Calculated properties

Nb₂CrMn (Fm-3m) by PBEsol (remark: without LO-TO splitting) -> highest zone-center phonon frequency 269 cm-1
InAl₂N₃ (Imm2), (010) biaxial strain, ε_∥ = +1%, ε_⊥ = 0 by HSE06 -> calculated band gap 2.85 eV
TaTiN₂ (P321) by PET-OMAD-S (machine-learned potential) -> elastic constant C44 173.0 GPa, Poisson's ratio (Hill average) 0.255, longitudinal speed of sound in a polycrystal 6.942 km/s, transverse speed of sound in a polycrystal 3.981 km/s, elastic Debye temperature 596.7 K
Ta₃NbCr₂ (P4/mmm) by HSE06 -> density of states within about 0.2 eV of the Fermi level 0.794 states/eV per atom
Ca2NI (P63/mmc) by SevenNet-0 (machine-learned potential) -> volume 23.4 Å³/atom
lithium bromide (LiBr) (P4₂/mnm) by BLYP (remark: without LO-TO splitting) -> highest zone-center phonon frequency 349 cm-1; vs observed: LiBr (Fm-3m): highest zone-centre phonon 171 cm⁻¹ (film, 295 K, far-infrared transmission minimum)
Sc4As3S (Cmmm), -2% biaxial strain in the (001) plane by HISS -> calculated band gap 0.00 eV
InAlPSb (R3m), ε_[1-100] = -1.2%, uniaxial by PBEsol (remark: doubtful: differences from other cells or methods may come from unequal k-meshes, smearings or other settings) -> lowest optical phonon at the zone centre (negative if imaginary) 29.62 cm⁻¹
Ru₂CuAl₃ (Cmmm) by r²SCAN (remark: without LO-TO splitting) -> highest zone-center phonon frequency 393 cm-1
TaRu₅Si₄ (P4/mmm), at p = 2 GPa by HSE06 (remark: without LO-TO splitting) -> highest zone-center phonon frequency 473 cm-1
Mn₂CoIn (F-43m), biaxially strained by -1.5% in the (111) plane by r²SCAN (remark: not the ground state) -> net magnetic moment 2.06 μB/atom; vs observed: unstrained Mn2CoIn (F-43m): saturation moment per atom 0.475 μB (polycrystal, 5 K, SQUID)
KCu₂SbSe₄ (I-42m) by HSE06 (remark: doubtful) -> calculated smallest direct gap 1.660 eV
B₃As₂Sb (Imm2) by PET-MAD-S 1.6 (machine-learned potential) -> volume 15.1 Å³/atom
NbNiPt (C2/c) by PET-OMat-S (machine-learned potential) -> transverse speed of sound in a polycrystal 2.553 km/s, elastic Debye temperature 347.1 K
HgZn₄Se₄Te (Imm2) by Stillinger-Weber (force field) -> lowest optical phonon at the zone centre (negative if imaginary) 43.66 cm⁻¹
YInSe₂ (R3m) by r²SCAN -> calculated smallest direct gap 2.128 eV
NiCuAg₃ (Cm), at p = 8 GPa by PBEsol+DMFT -> largest lasting moment of a d shell in the paramagnet 0.257 μB, largest instantaneous moment of a d shell 0.970 μB, mass enhancement of the quasiparticles 1.659
Ti₂Pd₃Ag (P4mm) by LDA -> density of states within about 0.2 eV of the Fermi level 0.444 states/eV per atom
TiNi (Pnma) by HSE06 (remark: doubtful: the average over energy may be far from the value at the Fermi level itself, and can even change the other way) -> density of states within about 0.2 eV of the Fermi level 0.274 states/eV per atom
Sn₃S₄Se₂ (C2/m) by rVV10 (remark: doubtful) -> mean electron effective mass 0.35 m_e
L10 titanium monoaluminide, under +3.6% shear between [001] and [110] by EAM (force field) (remark: without LO-TO splitting) -> highest zone-center phonon frequency 421 cm-1
YCdNS (R-3m) by optB86b-vdW (remark: doubtful: it includes the strain energy of another functional's geometry) -> formation energy -0.87 eV/atom
B2 TiCo (Pm-3m), under +6.75% shear between [001] and [110] by r²SCAN (remark: without LO-TO splitting) -> highest zone-center phonon frequency 265 cm-1
YTl2BiSe2S2 (P2/m) by PBEsol (remark: doubtful) -> mean electronic relative permittivity 12.79, long-wavelength refractive index (mean over directions) 3.577